Simulation summary

HSE run on trigonal CsAsTeO₆ in P312, trigonal finished: formation energy from the elements = -1.29 eV per atom
r²SCAN run on orthorhombic Ce₂In₃Ge₃ in Pmmm, orthorhombic finished: D_calc = 7.55 g/cm³, energy above the convex hull of competing phases = 28 meV per atom, cohesive energy = 3.85 eV per atom, DOS at E_F = 0.76 per eV per atom
GGA-PBEsol run on tetragonal La₂ZnSnBi₃ in P4̄m2, tetragonal finished: cell volume per atom = 29.0 Å³/atom
r²SCAN run on Cu6TaNbS8 in P-4m2 finished: D_calc = 4.58 g/cm³, energy above the convex hull of competing phases = 0 meV per atom, cohesive energy = 4.56 eV per atom
Boltzmann equation in r2SCAN+U run on Ni4Ta2O9 in P-3c1 finished: relative contribution of phonon coherences to the lattice thermal conductivity at 300 K (BTE, r2SCAN+U) = 5.43 %, mean phonon Γ/ω at 300 K (r2SCAN+U BTE) = 2.10 %
r²SCAN run on tetragonal triiron silicide in P4/mmm, tetragonal finished: cell volume per atom = 11.5 Å³/atom; vs experiment: Fe3Si (Fm-3m): volume = 11.24 Å³/atom (diffraction)
HSE run on rhombohedral EuGd₃S₄ in R3̄m, rhombohedral finished: calculated energy gap = 0.00 eV
r²SCAN run on TaCo4Ga3 in I4/mmm, (001) surface finished: E_vac − E_F = 4.22 eV
r²SCAN run on monoclinic Mn₅O₈ in C2/m, monoclinic finished: D_calc = 4.99 g/cm³, energy above the convex hull of competing phases = -13 meV per atom; vs experiment: density = 4.85 g/cm³ (monoclinic, 293 K)
r2SCAN+D4 run on trigonal GeSb₄Se₄ in P3̄m1, trigonal finished: cell volume per atom = 27.5 Å³/atom
DD-r2SCANH with spin-orbit coupling run on monoclinic BaBi₂O₄ in C2/m, monoclinic finished: calculated energy gap = 4.30 eV
r²SCAN run on HoPt4 in Imma finished: formation energy from the elements = -0.87 eV per atom
r²SCAN run on Heusler Fe₂MnGe(110) surface finished: surface energy γ = 1.63 J/m^2
r²SCAN run on tetragonal In₂GeTe in I4̄2d, tetragonal finished: lattice contribution to the thermal conductivity along a at 300 K (Boltzmann transport, r2SCAN functional) = 5.70 W/m·K, lattice thermal cond. κ_latt ∥ b (T = 300 K, r2SCAN, Boltzmann eq.) = 5.70 W/m·K, κ_L along c at 300 K (r2SCAN-BTE) = 5.15 W/m·K, phonon MFP at 50% of cumulative κ_L at 300 K from the Boltzmann transport equation with r2SCAN = 100.7 nm, r2SCAN-BTE orientationally averaged lattice thermal conductivity at 300 K in the isotopically pure limit = 5.58 W/m·K, Γ_4ph/Γ_total of heat-carrying phonons at 300 K (r2SCAN, BTE) = 20.0 %
HSE run on cubic Al₄SbP₃ in P4̄3m, cubic finished: cell volume per atom = 22.5 Å³/atom
r2SCAN+rVV10 run on hexagonal Cs₆HfS₄ in P6₃mc, hexagonal finished: D_calc = 4.16 g/cm³, energy above the convex hull of competing phases = 60 meV per atom, cohesive energy = 3.47 eV per atom, DOS at E_F = 0.65 per eV per atom